## YSeO3F in P21/m
DFT-r2SCAN results
remark: without LO-TO splitting
ω_max(Γ): 866 cm-1

## LiO (dilithium peroxide) in P4_2/mnm, tetragonal, uniaxially strained by +0.8% along [100]
AM05 results
remark: without LO-TO splitting
ω_max(Γ): 863 cm-1
measured: unstrained LiO (P63/mmc): highest zone-centre phonon = 790 cm⁻¹ (powder, Raman)

## IrMo3Zr2 in R-3m, rhombohedral, +3% [11-20]/[1-100] shear strain
DFT-PBEsol results
remark: without LO-TO splitting
ω_max(Γ): 308 cm-1

## SrMg2Zn2 in I4/mmm
PET-MAD-S 1.6 (machine-learned potential) results
remark: without LO-TO splitting
ω_max(Γ): 245 cm-1

## Pt2S2Se4Ti in P3m1, trigonal, (0001) in-plane biaxial strain of -1.5%
rVV10 results
remark: without LO-TO splitting
ω_max(Γ): 312 cm-1

## ordered NbAs0.25P0.75 in C2, monoclinic, (001) in-plane biaxial strain of +1.5%
DFT-PBEsol results
remark: without LO-TO splitting
ω_max(Γ): 390 cm-1

## HfMoNiTi in F-43m, cubic
PET-OMat-S (machine-learned potential) results
remark: without LO-TO splitting
ω_max(Γ): 226 cm-1

## AlAs2In6P5 in R3m, rhombohedral
DFT-r2SCAN results
remark: without LO-TO splitting
ω_max(Γ): 433 cm-1

## AlB3GaN5 in R3m, rhombohedral, (0001) biaxial strain, ε∥ = +1.5%, ε⊥ = 0
DFT-r2SCAN results
remark: without LO-TO splitting
ω_max(Γ): 1222 cm-1

## CoGeIrMn in F-43m, cubic, P = 6 GPa
PET-OMat-S (machine-learned potential) results
remark: without LO-TO splitting
ω_max(Γ): 254 cm-1

## AuGaLiY in F-43m, cubic
WC results
remark: without LO-TO splitting
ω_max(Γ): 336 cm-1

## antifluorite dilithium telluride in Fm-3m, cubic, (001) in-plane biaxial strain of -1%
rev-vdW-DF2 results
remark: without LO-TO splitting
ω_max(Γ): 322 cm-1

## GaNbO4 (gallium orthoniobate) in I-4, tetragonal
DFT-r2SCAN results
remark: without LO-TO splitting
ω_max(Γ): 1031 cm-1

## ZnTiO3 (zinc metatitanate) in Cmc2_1, orthorhombic, ε = +3% along [010], all other strain components zero
DFT-r2SCAN results
remark: without LO-TO splitting
ω_max(Γ): 763 cm-1

## Nb2TaW5 in I4/mmm, tetragonal
DFT-PBEsol results
remark: without LO-TO splitting
ω_max(Γ): 265 cm-1

## CS14 in R-3m, rhombohedral
BEEF-vdW results
remark: without LO-TO splitting
ω_max(Γ): 1519 cm-1

## ordered MgS0.5Te0.5 in R3m, rhombohedral, +3% [1-100]/[0001] shear strain
DFT-r2SCAN results
remark: without LO-TO splitting
ω_max(Γ): 373 cm-1

## Be5MgS2Te4 in P3m1, trigonal, ε = +3% along [0001], all other strain components zero
DFT-PBEsol results
remark: without LO-TO splitting
ω_max(Γ): 576 cm-1

## BiCuSn in F-43m, cubic, P = 4.5 GPa
PET-OMAD-S (machine-learned potential) results
remark: without LO-TO splitting
ω_max(Γ): 129 cm-1

## Mg3Pt2Sc3 in P-62m, hexagonal
PET-OMat-S (machine-learned potential) results
remark: without LO-TO splitting
ω_max(Γ): 288 cm-1

## MnIrPtAu in Pmmm
PET-OMat-S (machine-learned potential) results
remark: not the ground state; without LO-TO splitting
ω_max(Γ): 195 cm-1

## AgGaMgTe3 in Cm, monoclinic
DFT-r2SCAN results
remark: without LO-TO splitting
ω_max(Γ): 262 cm-1

## AgLaZn2 in F-43m, cubic
HISS results
remark: without LO-TO splitting
ω_max(Γ): 159 cm-1

## ordered In0.2Al0.8As0.4Sb0.6 in Cm, monoclinic, ε = +2% along [010], all other strain components zero
DFT-HSE06 results
remark: without LO-TO splitting
ω_max(Γ): 339 cm-1

## CaGe2IrRu in I-4m2, tetragonal
DFT-PBEsol results
remark: without LO-TO splitting
ω_max(Γ): 277 cm-1

## GeSi5 in I-4m2, tetragonal, uniaxially strained by -3% along [110]
DFT-r2SCAN results
remark: without LO-TO splitting
ω_max(Γ): 512 cm-1

## O8Pd3 in R-3, rhombohedral, in the unit cell of Ni3O8
SevenNet-l3i5 (machine-learned potential) results
remark: without LO-TO splitting
ω_max(Γ): 833 cm-1

## BaSn2Te4Tl2 in C2/m, monoclinic, ε = +3% along [010], all other strain components zero
DFT-PBEsol results
remark: without LO-TO splitting
ω_max(Γ): 143 cm-1

## V2RhSi2 in P4/mbm
PET-OMat-S (machine-learned potential) results
remark: without LO-TO splitting
ω_max(Γ): 481 cm-1

## Mg2NSc6 in Fm-3m, cubic
DFT (LDA) results
remark: without LO-TO splitting
ω_max(Γ): 438 cm-1

## Rb2Li2PtO4 in C2/m, on the lattice of K2Li2PtO4
DFT-PBEsol results
remark: without LO-TO splitting
ω_max(Γ): 732 cm-1

## MgPd5 in Cmmm, orthorhombic
HISS results
remark: without LO-TO splitting
ω_max(Γ): 251 cm-1